Relaxed structures from a DFT study of Au on Al's site in Y3Al5O12 (Ia-3d)

They can include metastable forms and reference structures, such as a clean host or a free molecule. Learned potentials proposed many of the starting structures, and made any amorphous part.

A periodic cell (Al19AuO48Y12, charge -1, atomic moments summing to 0.9 μB), relaxed in r2SCAN with forces of up to 0.34 eV/Å left:
80
Lattice="6.0052 6.0052 -6.0052 6.0052 6.0052 6.0052 6.0052 -6.0052 -6.0052" pbc="T T T"
O 11.636 0.589 -10.225
Al 10.503 0.005 -9.008
O 13.147 2.475 -8.637
O 9.387 1.235 -8.416
Al 11.951 3.015 -7.512
O 8.418 3.378 -7.217
O 7.841 -0.361 -6.587
O 12.684 4.194 -6.464
O 6.6 -4.213 -6.36
O 11.391 1.793 -6.369
Al 9.043 -1.484 -6.004
Al 6.037 0.035 -5.999
Y 9 1.512 -6.003
Al 9.028 4.509 -5.998
Y 15.018 4.516 -5.973
Al 6.01 5.996 -6.005
O 6.662 1.81 -5.547
O 13.846 6.401 -5.454
O 10.245 -0.354 -5.384
O 7.783 5.616 -5.428
O 8.35 -2.54 -4.803
O 14.429 2.624 -4.78
O 9.624 3.373 -4.784
Y 6.007 -2.992 -4.504
Y 12.085 2.944 -4.499
Al 5.99 3.018 -4.485
O 12.024 5.131 -4.351
O 6.363 -0.585 -4.21
O 12.394 0.583 -4.216
O 8.997 7.421 -3.674
O 8.661 1.224 -3.612
O 15.386 4.784 -3.585
Au 10.475 6.118 -3.563
O 4.785 2.4 -3.352
O 7.194 3.602 -3.354
O 13.247 8.442 -3.391
Al 8.926 -2.905 -2.984
Y 4.495 0.008 -3.012
Al 7.51 0.03 -3.023
Y 10.523 0.005 -2.994
Al 3.014 3.002 -2.979
Al 9.008 2.998 -3.008
Y 7.496 5.99 -2.972
Y 13.485 6.019 -2.932
O 4.752 -2.369 -2.643
O 10.816 2.396 -2.634
O 13.274 3.561 -2.575
O 8.644 -1.161 -2.393
O 2.639 1.205 -2.385
O 9.242 4.716 -2.321
O 6.379 0.628 -1.808
O 5.616 5.407 -1.774
O 11.854 6.766 -1.673
Y 6.021 2.99 -1.488
Al 12.015 3.018 -1.492
Y 12.009 8.957 -1.49
O 8.403 2.611 -1.221
O 3.648 3.358 -1.182
O 9.575 8.671 -1.227
O 4.256 -0.38 -0.606
O 10.25 0.37 -0.611
O 7.778 6.393 -0.593
O 11.422 4.246 -0.373
Al 6.096 -0.047 -0.068
Y 2.95 1.514 0.009
Al 9.05 1.515 -0.013
Y 9.039 4.526 -0.038
Al 6.004 5.999 0.003
Al 9.014 7.516 -0.022
O 5.412 1.73 0.422
O 6.597 4.204 0.357
O 11.39 10.215 0.37
O 10.233 6.4 0.597
O 9.637 2.657 1.195
Al 6.003 3.004 1.512
O 8.643 4.804 2.385
O 4.766 3.6 2.626
Al 9 3.02 2.991
Al 7.514 5.997 3.011
O 6.375 5.408 4.215

A periodic cell (Al19AuO48Y12, charge +1, atomic moments summing to 0.9 μB), relaxed in r2SCAN with forces of up to 0.38 eV/Å left:
80
Lattice="6.0052 6.0052 -6.0052 6.0052 6.0052 6.0052 6.0052 -6.0052 -6.0052" pbc="T T T"
O 11.639 0.605 -10.22
Al 10.511 0.004 -9.01
O 13.154 2.463 -8.638
O 9.395 1.224 -8.402
Al 11.952 3.001 -7.508
O 8.404 3.385 -7.222
O 7.805 -0.355 -6.618
O 6.586 -4.207 -6.363
O 11.403 1.765 -6.38
O 12.683 4.177 -6.44
Al 12.114 5.898 -6.062
Al 9.026 -1.491 -6.016
Al 6.013 -0.003 -5.962
Y 9.024 1.513 -6.009
Al 9.018 4.508 -6.015
Y 15.031 4.52 -5.986
O 6.618 1.796 -5.651
O 13.826 6.427 -5.471
O 10.224 -0.361 -5.397
O 7.787 5.625 -5.418
O 8.337 -2.558 -4.811
O 14.436 2.612 -4.783
O 9.647 3.381 -4.814
Y 5.988 -2.991 -4.487
Y 12.117 2.881 -4.51
Al 6.008 3.011 -4.514
O 12.001 5.101 -4.304
O 6.357 -0.562 -4.181
O 12.388 0.541 -4.233
Au 10.506 6.202 -3.667
O 8.639 1.252 -3.614
O 15.399 4.778 -3.595
O 9.011 7.41 -3.63
O 4.811 2.399 -3.371
O 7.228 3.627 -3.376
O 13.24 8.427 -3.334
Al 9.068 3.025 -3.061
Al 8.916 -2.879 -2.971
Y 4.493 0.003 -2.99
Y 10.504 0.016 -2.995
Al 7.499 0.061 -2.993
Al 3.031 2.992 -2.994
Y 7.463 6.006 -2.97
Y 13.565 5.983 -2.961
O 10.835 2.406 -2.659
O 4.748 -2.365 -2.624
O 13.3 3.562 -2.563
O 9.442 4.884 -2.51
O 8.623 -1.144 -2.381
O 2.638 1.199 -2.391
O 5.62 5.38 -1.783
O 6.368 0.681 -1.747
O 11.763 6.72 -1.743
Y 6.056 3.023 -1.552
Al 12.015 3.03 -1.498
Y 12.005 9.076 -1.487
O 8.477 2.721 -1.26
O 3.696 3.334 -1.168
O 9.577 8.671 -1.226
O 4.252 -0.361 -0.573
O 10.244 0.385 -0.618
O 7.785 6.334 -0.596
O 11.406 4.248 -0.367
Al 12.003 0.007 0.004
Y 2.864 1.534 -0.049
Al 9.046 1.541 -0.041
Y 9.052 4.529 0.025
Al 5.984 5.971 -0.004
Al 9.007 7.505 -0.033
O 6.543 4.107 0.354
O 11.398 10.236 0.381
O 10.233 6.395 0.596
O 5.293 1.506 0.826
O 9.62 2.649 1.207
Al 5.989 2.991 1.584
O 8.64 4.797 2.368
O 4.752 3.626 2.658
Al 8.999 3.01 3.002
Al 7.51 5.989 3.002
O 6.377 5.413 4.22

A periodic cell (Al19AuO48Y12, charge +3, atomic moments summing to 0.9 μB), relaxed in r2SCAN with forces of up to 0.32 eV/Å left:
80
Lattice="6.0052 6.0052 -6.0052 6.0052 6.0052 6.0052 6.0052 -6.0052 -6.0052" pbc="T T T"
O 11.646 0.612 -10.212
Al 10.513 -0.001 -9.009
Al 9.008 3.007 -8.995
O 13.181 2.464 -8.636
O 9.41 1.223 -8.388
Al 11.961 2.994 -7.49
O 8.408 3.388 -7.211
O 7.771 -0.365 -6.631
O 6.585 -4.207 -6.371
O 11.406 1.747 -6.382
O 12.664 4.181 -6.402
Al 12.114 5.911 -6.061
Al 9.014 -1.499 -6.022
Y 9.025 1.503 -6.017
Al 9.005 4.499 -5.991
Y 15.039 4.52 -5.974
Al 18.001 6.014 -5.995
Al 5.992 -0.044 -5.95
O 6.566 1.757 -5.712
O 10.21 -0.369 -5.407
O 7.791 5.636 -5.388
O 13.812 6.421 -5.449
O 8.361 -2.592 -4.802
O 14.43 2.606 -4.789
O 9.651 3.38 -4.796
Y 5.974 -3.002 -4.503
Y 12.109 2.832 -4.51
Al 6 2.991 -4.532
O 11.961 5.094 -4.25
O 6.356 -0.581 -4.182
O 12.385 0.526 -4.239
O 8.617 1.237 -3.635
O 15.397 4.78 -3.6
Au 10.528 6.194 -3.557
O 9.047 7.397 -3.545
O 4.811 2.386 -3.382
O 7.235 3.607 -3.395
O 13.246 8.418 -3.317
Al 9.054 2.978 -3.064
Al 8.935 -2.839 -2.966
Y 4.487 0.006 -3.012
Y 10.503 0.02 -2.988
Al 7.484 0.053 -2.987
Al 3.036 2.989 -3.013
Y 7.426 5.965 -2.975
Y 13.607 6.011 -2.967
O 10.825 2.389 -2.664
O 4.767 -2.363 -2.608
O 13.289 3.574 -2.572
O 9.451 4.872 -2.477
O 8.615 -1.136 -2.361
O 2.633 1.198 -2.396
O 11.647 6.668 -1.861
O 5.621 5.359 -1.79
O 6.35 0.674 -1.738
Y 6.05 3.018 -1.564
Al 11.996 3.022 -1.504
Y 12.02 9.115 -1.496
O 8.471 2.712 -1.263
O 3.678 3.333 -1.184
O 9.583 8.666 -1.23
O 10.24 0.381 -0.609
O 7.779 6.328 -0.615
O 4.246 -0.349 -0.497
O 11.387 4.235 -0.371
Y 2.844 1.527 -0.101
Al 9.041 1.534 -0.032
Al 5.978 5.952 -0.006
Al 9.002 7.496 -0.038
Y 9.023 4.512 0.06
O 6.544 4.091 0.35
O 11.406 10.236 0.384
O 10.224 6.379 0.592
O 5.287 1.481 0.905
O 9.619 2.636 1.221
Al 6.001 2.994 1.597
O 8.642 4.787 2.381
O 4.758 3.638 2.665
Al 7.507 5.982 3.002
O 6.382 5.413 4.232

A periodic cell (Al19AuO48Y12, charge +3, atomic moments summing to 0.9 μB), relaxed in r2SCAN with forces of up to 0.25 eV/Å left:
80
Lattice="6.0052 6.0052 -6.0052 6.0052 6.0052 6.0052 6.0052 -6.0052 -6.0052" pbc="T T T"
O 11.604 0.614 -10.244
Al 10.499 -0.003 -9.018
Al 9.034 2.994 -8.969
O 13.245 2.366 -8.657
O 9.388 1.21 -8.371
Al 12.006 2.98 -7.523
O 8.456 3.354 -7.114
O 7.775 -0.398 -6.618
O 6.597 -4.208 -6.41
O 12.658 4.199 -6.427
O 11.329 1.813 -6.349
Al 9.01 -1.537 -6.002
Al 11.966 -0.014 -6.005
Y 8.958 1.443 -6.029
Y 15.04 4.51 -6.019
Al 9.002 4.596 -6.013
O 6.542 1.733 -5.724
O 13.839 6.376 -5.474
O 10.196 -0.384 -5.399
O 7.762 5.691 -5.432
O 8.448 -2.728 -4.77
O 14.435 2.634 -4.814
Al 5.97 2.97 -4.553
Y 5.988 -3.017 -4.522
Y 12.164 2.91 -4.54
O 9.706 3.902 -4.504
O 11.953 5.453 -4.395
O 6.398 -0.638 -4.249
O 12.375 0.611 -4.215
O 8.665 1.262 -3.682
O 9.389 7.127 -3.67
O 15.378 4.799 -3.627
O 4.774 2.394 -3.396
O 7.199 3.561 -3.428
O 13.242 8.393 -3.343
Au 10.473 5.458 -3.208
Al 7.525 0.014 -3.065
Al 9.022 -2.96 -2.971
Y 4.514 0.012 -3.029
Y 10.521 -0.021 -3.023
Y 7.414 6.037 -3.033
Y 13.58 6.033 -2.979
Al 8.897 2.951 -2.922
O 10.76 2.542 -2.669
O 4.801 -2.406 -2.645
O 13.233 3.619 -2.644
O 8.651 -1.188 -2.436
O 2.627 1.225 -2.425
O 9.056 4.779 -2.102
O 6.398 0.637 -1.873
O 11.565 6.522 -1.887
O 5.624 5.407 -1.795
Y 5.979 3.028 -1.526
Al 12.013 3.027 -1.508
Y 11.994 9.052 -1.521
O 8.356 2.615 -1.189
O 3.607 3.386 -1.243
O 9.622 8.633 -1.246
O 10.241 0.396 -0.664
O 4.244 -0.342 -0.643
O 7.724 6.434 -0.578
O 11.367 4.214 -0.381
Al 6.077 0.029 -0.172
Y 2.985 1.505 -0.125
Al 12.002 0.011 -0.026
Al 9.052 1.514 -0.006
Al 11.961 5.94 0.018
Al 9.024 7.502 -0.031
Y 8.912 4.497 0.16
O 5.426 1.765 0.337
O 6.581 4.221 0.388
O 11.397 10.228 0.351
O 10.192 6.343 0.606
O 9.613 2.623 1.241
Al 6.011 2.963 1.502
O 8.632 4.769 2.465
O 4.789 3.585 2.619
Al 7.502 6.006 3.011
Al 9.021 9.017 2.98
O 6.369 5.38 4.204

A periodic cell (Al19AuO48Y12, charge -2), relaxed in r2SCAN with forces of up to 0.30 eV/Å left:
80
Lattice="6.0052 6.0052 -6.0052 6.0052 6.0052 6.0052 6.0052 -6.0052 -6.0052" pbc="T T T"
O 11.635 0.578 -10.244
Al 10.506 0.004 -9.018
O 13.16 2.448 -8.644
O 9.373 1.225 -8.449
Al 11.959 3.01 -7.528
O 8.399 3.36 -7.238
O 7.874 -0.377 -6.549
O 12.659 4.214 -6.497
O 6.596 -4.223 -6.386
O 11.37 1.812 -6.377
Al 9.068 -1.494 -6.005
Al 12.012 0.014 -6.004
Y 8.994 1.505 -6.02
Al 8.999 4.491 -6.012
Y 14.989 4.511 -6.022
Al 12.036 5.975 -6.015
Al 6.086 -0.001 -5.926
O 6.666 1.804 -5.532
O 7.753 5.584 -5.461
O 10.259 -0.35 -5.392
O 13.842 6.388 -5.442
O 8.327 -2.52 -4.824
O 14.41 2.644 -4.802
O 9.577 3.377 -4.782
Y 6.006 -3.021 -4.515
Al 5.959 3.007 -4.503
Y 11.993 3.063 -4.511
O 11.886 5.222 -4.361
O 6.361 -0.603 -4.181
O 12.378 0.606 -4.222
O 8.999 7.379 -3.862
O 8.645 1.217 -3.608
O 15.392 4.778 -3.603
O 4.757 2.384 -3.371
O 7.155 3.582 -3.382
O 13.233 8.454 -3.416
Al 8.926 -2.945 -3.053
Y 4.482 -0.007 -3.011
Al 7.501 0.026 -2.995
Y 10.514 0.014 -3.014
Al 8.967 3.001 -2.988
Al 15.007 2.998 -3.011
Y 7.553 5.956 -3.001
Y 13.461 5.972 -3.046
Au 10.512 6.58 -2.831
O 4.748 -2.387 -2.658
O 10.787 2.411 -2.623
O 13.254 3.578 -2.597
O 8.636 -1.184 -2.416
O 2.619 1.207 -2.421
O 9.139 4.659 -2.261
O 6.348 0.605 -1.796
O 5.623 5.424 -1.785
O 12.032 6.724 -1.579
Y 6.014 2.992 -1.504
Al 12.005 3.02 -1.503
Y 11.998 8.964 -1.519
O 8.346 2.536 -1.216
O 3.635 3.365 -1.214
O 9.55 8.692 -1.231
O 4.207 -0.386 -0.615
O 10.243 0.36 -0.623
O 7.763 6.412 -0.58
O 11.441 4.242 -0.366
Y 9.02 4.515 -0.08
Y 2.965 1.497 -0.037
Al 9.038 1.496 -0.013
Al 9.007 7.52 -0.025
Al 12.004 11.99 -0.017
O 11.369 10.199 0.342
O 5.398 1.768 0.354
O 6.593 4.211 0.352
O 10.242 6.405 0.584
O 9.635 2.649 1.177
Al 5.974 2.991 1.489
O 8.631 4.8 2.386
O 4.751 3.643 2.593
Al 8.991 3.008 2.97
Al 7.496 5.999 2.984
O 6.368 5.395 4.196

A periodic cell (Al19AuO48Y12, charge -2), relaxed in r2SCAN with forces of up to 0.38 eV/Å left:
80
Lattice="6.0052 6.0052 -6.0052 6.0052 6.0052 6.0052 6.0052 -6.0052 -6.0052" pbc="T T T"
O 11.642 0.581 -10.242
Al 10.515 -0.005 -9.016
O 13.175 2.43 -8.644
O 9.387 1.22 -8.434
Al 11.974 2.994 -7.528
O 8.424 3.362 -7.228
O 7.867 -0.377 -6.571
O 12.682 4.194 -6.494
O 6.598 -4.223 -6.385
O 11.385 1.801 -6.373
Al 9.065 -1.492 -6.014
Y 9.003 1.494 -6.019
Al 9.021 4.493 -5.998
Y 15.004 4.494 -6.013
Al 6.087 0.019 -5.945
O 6.695 1.807 -5.512
O 10.264 -0.359 -5.396
O 7.771 5.591 -5.45
O 13.853 6.368 -5.436
O 8.337 -2.518 -4.822
O 14.432 2.629 -4.805
O 9.592 3.362 -4.772
Y 6.025 -3.015 -4.518
Al 5.972 3.006 -4.493
Y 12.021 3.03 -4.513
O 11.93 5.189 -4.401
O 6.37 -0.609 -4.193
O 12.388 0.591 -4.221
O 9.035 7.409 -3.855
O 8.659 1.19 -3.608
O 15.395 4.774 -3.602
O 4.771 2.383 -3.363
O 7.17 3.572 -3.373
O 13.251 8.438 -3.416
Al 8.951 -2.959 -3.046
Y 4.495 -0.007 -3.011
Al 7.513 0 -3.002
Y 10.526 -0.005 -3.014
Al 3.007 2.996 -3.004
Al 8.962 2.955 -2.986
Y 7.571 5.987 -3.011
Y 13.456 5.988 -3.022
Au 10.513 6.173 -2.906
O 4.769 -2.397 -2.657
O 10.791 2.394 -2.624
O 13.255 3.567 -2.609
O 8.655 -1.197 -2.406
O 2.635 1.205 -2.42
O 9.088 4.596 -2.217
O 6.365 0.596 -1.809
O 5.637 5.414 -1.785
O 12.018 6.814 -1.573
Y 6.024 2.997 -1.502
Al 12.007 3.018 -1.504
Y 12.029 8.98 -1.508
O 9.591 8.65 -1.255
O 8.344 2.512 -1.204
O 3.641 3.36 -1.208
O 4.23 -0.391 -0.617
O 10.251 0.348 -0.62
O 7.78 6.399 -0.575
O 11.444 4.246 -0.37
Al 6.056 -0.036 -0.038
Y 2.986 1.498 -0.005
Al 9.049 1.48 -0.001
Y 9.017 4.498 -0.048
Al 6.019 6.01 -0.004
Al 9.031 7.505 -0.033
Al 12.016 11.991 -0.01
O 5.42 1.753 0.355
O 6.602 4.205 0.358
O 11.384 10.197 0.351
O 10.253 6.391 0.597
O 9.645 2.637 1.186
Al 5.995 2.976 1.489
O 8.644 4.79 2.395
O 4.777 3.605 2.606
Al 9.008 2.998 2.979
Al 7.512 5.997 2.99
O 6.381 5.402 4.202

A periodic cell (Al39AuO96Y24), relaxed in r2SCAN:
160
Lattice="0 0 -12.0104 0 12.0104 0 12.0104 0 0" pbc="T T T"
Y 9.025 4.493 -11.997
Al 0.005 6.017 -12.008
Y 9.031 10.499 -11.995
O 6.529 4.111 -11.654
O 0.615 7.801 -11.643
O 11.401 10.216 -11.646
O 7.809 0.379 -11.479
O 4.216 5.64 -11.411
O 10.225 6.373 -11.411
O 1.777 11.612 -11.448
O 5.273 1.53 -11.257
O 9.623 2.628 -10.793
O 2.325 3.458 -10.815
O 8.416 8.614 -10.789
O 3.636 9.367 -10.84
Y 11.99 3.013 -10.477
Y 6.087 8.894 -10.522
Al 0.004 9.01 -10.509
Al 5.972 2.984 -10.428
O 5.95 11.109 -10.345
O 11.637 0.594 -10.219
O 0.358 5.434 -10.217
O 6.379 6.543 -10.234
Au 4.451 0.19 -9.739
O 2.966 1.412 -9.649
O 8.631 4.792 -9.633
O 2.642 7.243 -9.63
O 9.379 10.788 -9.611
O 7.234 2.43 -9.366
O 4.739 3.614 -9.352
O 10.804 8.406 -9.375
O 1.22 9.622 -9.381
Al 3.042 9.028 -9.069
Al 10.488 0.005 -9.004
Al 8.991 3.009 -8.997
Al 2.908 3.123 -8.968
Y 4.507 6.011 -8.991
Al 7.508 5.988 -8.994
Y 10.501 6.013 -9
Al 1.489 6.058 -9.016
Al 9.022 9.008 -8.99
Y 1.456 11.985 -8.973
Y 7.472 11.999 -8.917
O 4.817 8.399 -8.665
O 1.135 2.52 -8.6
O 10.748 3.647 -8.623
O 7.266 9.568 -8.597
O 3.412 10.864 -8.54
O 9.369 1.221 -8.392
O 2.613 4.861 -8.378
O 8.643 7.207 -8.397
O 6.371 5.413 -7.782
O 0.366 6.643 -7.786
O 11.614 11.415 -7.775
O 5.832 0.738 -7.687
Y 5.992 2.942 -7.468
Al 11.944 3.059 -7.468
Y 0.005 9.013 -7.501
Al 6.007 9.022 -7.509
O 2.458 8.704 -7.258
O 3.563 2.675 -7.222
O 8.4 3.376 -7.204
O 9.649 9.368 -7.205
O 1.788 0.369 -6.62
O 10.224 5.642 -6.592
O 4.22 6.39 -6.613
O 7.835 11.618 -6.552
O 11.393 1.806 -6.351
O 6.602 7.8 -6.368
O 5.403 10.243 -6.378
O 0.589 4.248 -6.343
Al 0.001 0.008 -5.993
Al 6.035 0.036 -6
Al 2.998 1.518 -6.023
Y 9.002 1.502 -5.989
Y 2.999 4.524 -5.99
Al 9.005 4.507 -5.995
Al 0.001 6.025 -5.992
Al 6.004 6.009 -6.005
Al 3.012 7.539 -6.03
Y 9.008 7.505 -6.004
Y 3.054 10.547 -6.016
Al 9.051 10.497 -5.981
O 5.386 4.223 -5.619
O 11.411 7.8 -5.627
O 0.622 10.227 -5.637
O 6.666 1.808 -5.533
O 4.226 0.406 -5.397
O 7.788 5.636 -5.389
O 1.796 6.411 -5.412
O 10.246 11.643 -5.37
O 2.399 2.638 -4.783
O 9.611 3.384 -4.773
O 3.612 8.659 -4.807
O 8.418 9.367 -4.783
Y 0.01 3.009 -4.486
Al 6.005 3.03 -4.481
Al 0.012 9.016 -4.505
Y 6.017 9.02 -4.518
O 0.382 0.615 -4.217
O 11.658 5.409 -4.202
O 5.634 6.608 -4.217
O 6.371 11.412 -4.195
O 8.655 1.224 -3.577
O 3.366 4.787 -3.592
O 9.39 7.214 -3.61
O 2.65 10.804 -3.621
O 4.791 2.409 -3.354
O 1.225 8.406 -3.375
O 10.805 9.608 -3.368
O 7.216 3.625 -3.335
Y 4.502 0.003 -3.013
Al 7.518 0.007 -2.997
Al 3.008 3.002 -3.001
Al 9.027 3.011 -2.995
Y 1.504 6.022 -3.001
Al 4.509 6.001 -3.006
Y 7.517 6.008 -3.009
Al 10.519 6.009 -2.996
Al 3.012 9.007 -3.019
Al 9.016 9.002 -3.004
Al 1.506 12.005 -3.012
Y 10.518 12.007 -3
O 7.23 8.362 -2.664
O 10.807 2.408 -2.622
O 1.233 3.605 -2.605
O 4.796 9.596 -2.647
O 2.627 1.217 -2.395
O 9.388 4.796 -2.388
O 3.383 7.221 -2.41
O 8.648 10.795 -2.408
O 6.376 0.643 -1.77
O 5.636 5.376 -1.793
O 11.646 6.622 -1.783
O 0.377 11.402 -1.797
Al -0.001 3.016 -1.487
Y 6.039 2.998 -1.53
Al 6.008 8.95 -1.54
Y 0.008 9.009 -1.505
O 8.415 2.645 -1.215
O 3.652 3.341 -1.177
O 9.604 8.626 -1.219
O 2.405 9.374 -1.239
O 10.242 0.367 -0.611
O 1.794 5.653 -0.63
O 7.783 6.335 -0.584
O 4.252 11.624 -0.643
O 6.692 10.153 -0.474
O 0.588 1.789 -0.358
O 11.405 4.229 -0.358
O 5.412 7.753 -0.392
Al 6.102 11.875 -0.082
Y 2.872 1.514 -0.036
Al 9.034 1.505 -0.011
Al 3.003 4.521 -0.014
Al 5.988 5.962 -0.008
Y 3.014 7.513 -0.016
Al 9.005 7.49 -0.007
Al 3.02 10.507 -0.03
Al 12.004 11.996 -0.001

A periodic cell (Al39AuO96Y24, charge +2, atomic moments summing to 1.8 μB), relaxed in r2SCAN:
160
Lattice="0 0 -12.0104 0 12.0104 0 12.0104 0 0" pbc="T T T"
Al 0.006 6.01 -12.008
Y 9.034 10.489 -12.008
O 6.529 4.088 -11.655
O 0.62 7.793 -11.635
O 11.406 10.217 -11.636
O 7.789 0.373 -11.445
O 4.221 5.631 -11.406
O 10.228 6.368 -11.404
O 1.786 11.62 -11.417
O 5.255 1.486 -11.162
O 9.615 2.62 -10.79
O 2.362 3.42 -10.811
O 8.416 8.615 -10.787
O 3.634 9.373 -10.821
Y 11.991 3.017 -10.499
Y 6.088 8.86 -10.532
Al 0.014 9.007 -10.507
Al 5.985 2.974 -10.422
O 5.914 11.117 -10.273
O 11.651 0.597 -10.212
O 0.365 5.412 -10.218
O 6.381 6.543 -10.232
Au 4.449 0.176 -9.649
O 2.997 1.404 -9.595
O 8.635 4.781 -9.625
O 2.641 7.237 -9.629
O 9.382 10.797 -9.616
O 10.812 8.414 -9.37
O 1.239 9.63 -9.374
O 7.232 2.404 -9.335
O 4.756 3.621 -9.346
Al 3.036 8.991 -9.067
Al 10.502 0.004 -9.006
Al 9.001 3.007 -8.998
Al 2.933 3.157 -8.966
Y 4.504 6.027 -8.995
Al 7.519 5.991 -8.996
Y 10.508 6.014 -9.004
Al 1.485 6.053 -9.017
Al 9.03 9 -8.997
Y 1.43 11.954 -8.973
Y 7.551 11.99 -8.959
O 4.818 8.405 -8.667
O 1.169 2.501 -8.61
O 10.771 3.629 -8.628
O 7.26 9.597 -8.606
O 3.461 10.875 -8.504
O 9.383 1.217 -8.39
O 2.618 4.864 -8.378
O 8.644 7.215 -8.402
O 6.376 5.411 -7.782
O 0.369 6.647 -7.789
O 11.62 11.403 -7.781
O 5.742 0.712 -7.715
Al 11.962 3.046 -7.466
Y 6.014 3.084 -7.482
Y 0 9.001 -7.491
Al 6.004 9.029 -7.508
O 2.469 8.717 -7.254
O 3.585 2.67 -7.228
O 8.404 3.386 -7.205
O 9.625 9.383 -7.213
O 1.787 0.366 -6.643
O 10.229 5.645 -6.603
O 4.223 6.393 -6.617
O 7.784 11.643 -6.589
O 11.398 1.796 -6.36
O 0.6 4.243 -6.351
O 6.602 7.808 -6.374
O 5.392 10.243 -6.374
Al 12.001 0.004 -5.993
Al 2.997 1.515 -6.03
Y 9.014 1.513 -5.992
Y 2.991 4.533 -5.98
Al 9.014 4.517 -5.992
Al 0 6.024 -5.993
Al 6.004 6.028 -5.996
Al 3.014 7.538 -6.028
Y 9.011 7.512 -5.998
Y 3.009 10.532 -5.952
Al 9.013 10.508 -5.994
Al 5.997 11.989 -5.94
O 6.601 1.782 -5.646
O 5.39 4.236 -5.621
O 11.403 7.804 -5.629
O 0.613 10.229 -5.631
O 4.209 0.386 -5.395
O 7.789 5.645 -5.395
O 1.794 6.412 -5.415
O 10.22 11.647 -5.394
O 2.397 2.632 -4.794
O 9.615 3.378 -4.782
O 3.607 8.65 -4.792
O 8.395 9.383 -4.784
Y 0.007 3.008 -4.489
Al 5.986 3.005 -4.514
Y 6.005 8.998 -4.505
Al 12.009 9.015 -4.496
O 0.37 0.605 -4.223
O 11.655 5.406 -4.206
O 5.633 6.617 -4.215
O 6.362 11.42 -4.18
O 8.627 1.221 -3.603
O 3.369 4.782 -3.597
O 9.385 7.221 -3.611
O 2.638 10.799 -3.612
O 4.788 2.385 -3.376
O 7.209 3.598 -3.38
O 1.216 8.405 -3.371
O 10.792 9.62 -3.365
Al 7.508 0.01 -2.978
Al 3.005 3 -3.017
Al 9.021 3.006 -3.006
Y 1.5 6.017 -2.998
Al 4.507 5.999 -3.006
Y 7.518 6.012 -3.013
Al 10.515 6.009 -2.998
Al 3.003 8.997 -3.005
Al 9.008 9.005 -3.003
Al 1.489 12 -3.012
Y 4.489 12.002 -2.995
Y 10.506 12.007 -3.001
O 7.223 8.369 -2.654
O 10.795 2.396 -2.63
O 1.231 3.592 -2.611
O 4.788 9.608 -2.631
O 2.621 1.208 -2.395
O 9.378 4.79 -2.399
O 3.381 7.217 -2.401
O 8.633 10.8 -2.387
O 5.641 5.366 -1.799
O 11.644 6.613 -1.779
O 0.37 11.405 -1.786
O 6.361 0.643 -1.748
Y 6.046 3.019 -1.563
Al 11.999 3.01 -1.499
Y -0.001 8.997 -1.502
Al 6.001 8.954 -1.529
O 8.403 2.633 -1.224
O 3.663 3.328 -1.188
O 9.602 8.625 -1.215
O 2.397 9.371 -1.229
O 10.229 0.362 -0.6
O 1.797 5.634 -0.622
O 7.782 6.328 -0.578
O 4.239 11.636 -0.585
O 0.584 1.783 -0.365
O 11.399 4.218 -0.361
O 5.408 7.746 -0.389
O 6.659 10.158 -0.431
Y 2.847 1.511 -0.093
Al 6.091 11.882 -0.075
Al 9.018 1.5 -0.01
Al 3.017 4.509 -0.018
Y 9.031 4.493 0.001
Al 5.988 5.953 -0.013
Y 3.007 7.5 -0.021
Al 9.007 7.482 -0.004
Al 3.004 10.492 -0.02
Al 11.995 11.991 -0.001
